A Sb atom occupying a Bi lattice site (Sb_Bi) (site 1 of 2) in a sheet of SnGeBi4Te8 (25% Sb substitution) was studied in TASK, where its ionization potential equals 4.97 eV.
The (001) surface of MgS (P42/mnm) (10.2 Å film) was studied in vdW-DF-cx, where its ionization potential equals 6.13 eV.
Within HSE12, the (100) face of stannite-type Cu2HgSiTe4 (thickness t = 9.1 Å) is found to have an ionization potential of 5.30 eV.
The (001) face of AuCuSeS3 (P21/m) (thickness t = 22.9 Å) was studied in HSE03+SOC, where its ionization potential equals 5.55 eV.
The (010) face of Hg3Zn2Se2Te3 (Cm) (thickness t = 8.7 Å) was studied in GAM, where its ionization potential equals 5.08 eV.
Within HSE06, a (001) thin film of Ba4PbAt4 (~11 Å thick, indexed on the ordered crystal's axes, outermost At replaced by I) is found to have an ionization potential of 3.24 eV.
Within PBEsol, the (010) face of La4CoCl5 (C2/m) (thickness t = 8.7 Å) is found to have an ionization potential of 2.36 eV.
Within BEEF-vdW, the (110) surface of alpha-PbO2-type SnO2 (Pbcn) (11.0 Å film) is found to have an ionization potential of 7.45 eV. When SnO2 (rutile, P42/mnm) is measured, the ionisation energy is 8.5 eV.
The (001) face of CdHfF6 (Fm-3m) (thickness t = 8.4 Å) was studied in PBEsol, where its ionization potential equals 9.88 eV.
Within PBEsol+D3, a (110) thin film of Ba2AuP (~8 Å thick, indexed on the ordered crystal's axes, outermost P replaced by Sb) is found to have an ionization potential of 3.10 eV.
The (100) face of CaTiN2 (Pmmn) (thickness t = 5.4 Å) was studied in HSE06, where its ionization potential equals 4.09 eV.
A two-dimensional crystal of WMoS2Te2 was studied in r2SCAN (remark: doubtful), where its ionization potential equals 4.45 eV.
Within PBEsol, the (11-20) surface of InGaF6 (R-3) (7.8 Å film) is found to have an ionization potential of 9.72 eV.
The (11-20) face of Cd2HgSSe2 (P3m1) (thickness t = 10.6 Å) was studied in r2SCAN, where its ionization potential equals 5.84 eV.
Within PBEsol+D3(BJ), the (100) surface of K2NiF4-type Ca2SiO4 (I4/mmm) (8.9 Å film) is found to have an ionization potential of 4.08 eV.
A two-dimensional crystal of SbAsTe3 (C2/m) (2 ML) was studied in rVV10, where its ionization potential equals 4.95 eV.
The (100) face of NaLiTe (P4/nmm) (thickness t = 13.4 Å) was studied in WC, where its ionization potential equals 4.59 eV.
Within r2SCAN, the (100) surface of Hg5SeTe4 (I-4) (15.3 Å film) is found to have an ionization potential of 5.36 eV.
Within r2SCAN, the (100) face of LaAuO3 (P21/m) (thickness t = 7.6 Å) is found to have an ionization potential of 4.38 eV.
The (11-20) surface of HgGeSe (P3m1) (5.9 Å film) was studied in WC, where its ionization potential equals 4.30 eV.
Within HSE06, the (010) face of Cs2TeO2F4 (C2/m) (thickness t = 12.5 Å) is found to have an ionization potential of 7.23 eV.
The (100) face of PtSnSe (Pca21) (thickness t = 12.5 Å) was studied in HSE06, where its ionization potential equals 4.83 eV.
Within HSE06, the (010) surface of SrSnS2 (P21/m) (6.2 Å film) is found to have an ionization potential of 4.73 eV.
The (010) face of Nb2Te3 (C2/m) (thickness t = 5.5 Å) was studied in r2SCAN, where its ionization potential equals 4.61 eV.
Within PBEsol, the (100) face of Fr2Na3Br5 (C2/m) (thickness t = 13.2 Å) is found to have an ionization potential of 5.48 eV.
Within HSE12, a two-dimensional crystal of CdHgTe2 (P21/c) (1-layer) is found to have an ionization potential of 6.03 eV.
Within PBEsol, the (110) face of InGa2AlSe6 (C2/c) (thickness t = 8.4 Å) is found to have an ionization potential of 5.64 eV.
The (10-10) surface of Cd5ZnSe6 (P31m) (6.4 Å film) was studied in EV93, where its ionization potential equals 5.43 eV.
Within PBEsol, the (001) surface of Ag4TeO5 (I4/m) (7.8 Å film) is found to have an ionization potential of 5.49 eV.
A sheet of Bi2SbGaTe6 (Pm) (2 layers) was studied in r²SCAN+rVV10+SOC (remark: doubtful), where its ionization potential equals 5.04 eV.
The (10-11) face of Na2ThAs2 (P-3m1) (thickness t = 13.7 Å) was studied in HSE06, where its ionization potential equals 4.71 eV.
Within LDA, a two-dimensional crystal of YBr3 (R-3) (3 ML) is found to have an ionization potential of 7.52 eV.